AlGa2InSb4 (Cm, #8), 1.5 GPa by DFT-PBE => cell volume per atom 30.5 Å³ per atom
argutite (GeO2) by rigid-ion Morse (force field) (remark: without LO-TO splitting) => top zone-centre optical mode 975 1/cm; vs lab value: highest zone-centre phonon = 870 cm⁻¹ (rutile, single crystal, nonpolarized backscattering Raman)
Ga2NP (P-4m2, #115), -3.6% [100] uniaxial strain by optB88-vdW => strain energy E_s 12.47 meV atom⁻¹, uniaxial normal stress (compression negative) -7.051 GPa
NaMn7O12 (Im-3) by PBE+U => net magnetic moment μ 1.30 Bohr magnetons per atom
Mo4S3Te5 (Cm, #8), -2.25% [100] uniaxial strain, lateral dimensions fixed by r2SCAN+rVV10 => strain energy E_s 2.104 meV atom⁻¹, uniaxial normal stress (compression negative) -1.236 GPa
TiWGe2Si2 (P4mm, #99) by DFT-r2SCAN => cell volume per atom 14.6 Å³ per atom
GeCSi10 (Cm), +1.12% shear strain between [010] and [001] by GFN1-xTB (tight binding) => wavenumber of the lowest-lying optical phonon at the Brillouin zone centre (negative if imaginary) 40.33 1/cm
cubic ZrSrO3 by MACE-MPA-0 (machine-learned potential) => cell volume per atom 14.8 Å³ per atom; vs lab value: ZrSrO3 (Pnma): volume = 13.79 Å³/atom (diffraction)
Al4PAsSb2 (Pm, #6) by HSE06+D3(BJ) => calculated minimum vertical band gap 1.460 eV
AlCuNiCo (I-4m2, #119) by DFT-r2SCAN => net magnetic moment μ 0.45 Bohr magnetons per atom
Zn4S3Se (P3m1, #156), +2% [11-20] uniaxial strain, lateral dimensions fixed by HSE06@PBE => calculated energy band gap 2.61 eV
PdFe2 (P-3m1) by DFT-r2SCAN (remark: doubtful: it includes the strain energy of another functional's geometry) => ΔE_f 0.01 eV atom⁻¹
4H-SiC, (0001)-plane biaxial strain: +0.8% by DFT-PBEsol => strain energy E_s 2.287 meV atom⁻¹, average in-plane stress (σ_xx + σ_yy)/2 (tensile > 0) 4.640 GPa
ZrN (P63/mmc, #194) by DFT-PBE => a-axis lattice constant 3.194 angstrom, c lattice constant 5.495 angstrom, crystallographic density D_x 7.199 g/cm³, mean nearest-neighbor separation 2.299 angstrom, min. N–1NN distance 2.299 angstrom, longest N bond length in the first coordination shell 2.299 angstrom; vs lab value: ZrN (fcc, Fm-3m): density = 7.09 g/cm³
CuAu-ordered GaInSb2 (P-4m2, #115), shear strain of +5.4% between the [110] and [001] directions by DFT-PBEsol => strain energy E_s 8.941 meV atom⁻¹, shear stress τ 1.701 GPa
PbSiGe2 (P3m1, #156), -1.5% [11-20] uniaxial strain by SevenNet-l3i5 (machine-learned potential) => strain energy E_s 1.007 meV atom⁻¹, uniaxial normal stress (compression negative) -0.769 GPa
SnTiSr2O6 (Fm-3m, #225), +1% [110] uniaxial strain by DFT-PBEsol (remark: doubtful: the result may have an error that comes from the set-up or the analysis) => effective mass of electrons 2.96 mₑ
Co4NiAl5 (P4/m), -3.6% biaxial strain in the (001) plane by DFT-PBE => net magnetic moment μ 0.00 Bohr magnetons per atom
CdS (P63/mmc, #194) by revPBE => Hill shear modulus 14.76 GPa, E_VRH 41.31 GPa, stiffness matrix element C11 91.74 GPa, stiffness matrix element C12 59.72 GPa, stiffness matrix element C13 46.05 GPa; vs lab value: CdS (P63mc): shear modulus = 15 GPa; CdS (hexagonal, P63mc): Young's modulus = 42 GPa (polycrystal, 293 K)
W3Co (Fm-3m, #225) by DFT (LDA) => net magnetic moment μ 0.29 Bohr magnetons per atom
GeSi2 (P-3m1, #164), (0001)-plane biaxial strain: +3.6% by DFT-PBE => cell volume per atom 22.8 Å³ per atom
NbKO2S (P4mm, #99), under biaxial strain of +4.5% in the (001) plane, other dimensions fixed by DFT-PBE => wavenumber of the lowest-lying optical phonon at the Brillouin zone centre (negative if imaginary) -243.9 1/cm, average electronic part of the relative permittivity 4.790, isotropically averaged refractive index n(λ → ∞) 2.189
Co3Ir2 (Immm, #71), (001)-plane biaxial strain: -0.75% by DFT-PBE => a-axis lattice constant 2.627 angstrom, length of lattice vector b 3.621 angstrom, c lattice constant 13.01 angstrom, crystallographic density D_x 15.06 g/cm³, mean nearest-neighbor separation 2.477 angstrom, min. Co–1NN distance 2.391 angstrom
HfSiS (P4/nmm, #129), (001)-plane biaxial strain: +1% by MACE-MPA-0 (machine-learned potential) (remark: without LO-TO splitting) => top zone-centre optical mode 300 1/cm